{"formula": "Ba4SnGe3O12", "sg": "P1, No. 1", "xc": "SevenNet-0+D3(BJ) (machine-learned potential)", "formation energy per atom [eV/atom]": -2.35}
{"formula": "CuPtF6", "sg": "R-3", "xc": "r2SCAN+rVV10", "electronic DOS in a window of about ±0.2 eV centered on the Fermi energy [states/eV per atom]": 0.646, "spin polarisation in the vicinity of the Fermi level [%]": -100, "maximum site-projected spin moment [Bohr magnetons]": 0.794}
{"formula": "strontium copper tantalum sulfide SrCuTaS4", "sg": "P2_1/m, No. 11", "case": "Pd on the Cu site, 1 in 4", "xc": "r2SCAN+D3(BJ)-ATM", "remark": "doubtful: it relaxed to a cell whose proportions differ from the given one's by over 8%", "total spin magnetic moment of the cell [Bohr magnetons]": 1, "maximum site-projected spin moment [Bohr magnetons]": 0.485}
{"formula": "KSbP2O8", "sg": "R-3, No. 148", "case": "N on the O site (4-fold site), 1 in 32", "xc": "MACE-MPA-0 (machine-learned potential)", "substitutional energy [eV]": 5.32}
{"formula": "Fe-Pt compound FePt2", "sg": "I4/mmm, No. 139", "case": "(110) slab, 9.6 Å film", "xc": "DFT-r2SCAN", "γ_surf [J/m^2]": 2.24}
{"formula": "rubidium potassium fluoride Rb4KF5", "sg": "I4/m, No. 87", "xc": "SevenNet-0 (machine-learned potential)", "bulk modulus B_0 [GPa]": 26}
{"formula": "ZnPS3", "sg": "R-3, No. 148", "case": "isolated sheet, 2 layers", "xc": "r2SCAN+D3(BJ)", "cleavage energy E_cl [J/m^2]": 0.32}
{"formula": "Y-Sc compound YSc4", "sg": "C2/m, No. 12", "case": "neutral antisite Y on the Sc sublattice, 30-atom cell", "xc": "DFT-HSE06", "electronic DOS in a window of about ±0.4 eV centered on the Fermi energy [states/eV per atom]": 1.421}
{"formula": "Ba-Sr-Zn-Al compound BaSrZnAl", "sg": "R3m, No. 160", "case": "La on the Sr site, 1 in 7", "xc": "MS-B86bl", "electronic DOS in a window of about ±0.4 eV centered on the Fermi energy [states/eV per atom]": 0.945}
{"formula": "hexagonal YInO3", "sg": "P6_3cm, No. 185", "case": "Li on the In site, 1 in 6", "measured": "undoped YInO3 (P63cm): band gap 3.8 eV (powder, diffuse reflectance edge)", "xc": "RS-DDH", "calculated widest gap in the density of states around E_F [eV]": 2.523, "calculated HOMO-LUMO energy gap ΔE_HL [eV]": 2.523, "total spin magnetic moment of the cell [Bohr magnetons]": 2, "maximum site-projected spin moment [Bohr magnetons]": 0.798}
{"formula": "zinc-blende LiCl", "case": "(110) slab, 15.4 Å film", "xc": "DFT-PBEsol", "γ_surf [J/m^2]": 0.24}
{"formula": "Nb2WMo", "sg": "P4/mmm", "case": "(110) surface, 9.0 Å film", "xc": "DFT-r2SCAN", "electronic DOS in a window of about ±0.2 eV centered on the Fermi energy [states/eV per atom]": 0.862}
{"formula": "Cr2Pt9Cu", "sg": "P4/mmm", "case": "Mo substituting for Cr, 1 in 8", "xc": "DFT-PBEsol", "electronic DOS in a window of about ±0.4 eV centered on the Fermi energy [states/eV per atom]": 1.062, "spin polarisation in the vicinity of the Fermi level [%]": 36.19, "total spin magnetic moment of the cell [Bohr magnetons]": 17.56, "maximum site-projected spin moment [Bohr magnetons]": 2.643}
{"formula": "Mg2RhAu", "sg": "P4/mmm", "case": "(110) surface, 13.7 Å film", "xc": "r2SCAN+D3(BJ)-ATM", "work function Φ [eV]": 4.36}
{"formula": "barium magnesium gold silicide BaMg2AuSi", "sg": "I4mm, No. 107", "case": "(100) slab, 9.1 Å film", "xc": "DFT-r2SCAN", "γ_surf [J/m^2]": 0.91}
{"formula": "AuSnBi", "sg": "F-43m", "case": "neutral Bi-on-Sn antisite, 24-atom cell, from the pure elements", "xc": "DFT-HSE06", "remark": "doubtful: it includes the strain energy of another functional's geometry", "energy of formation [eV]": -0.01}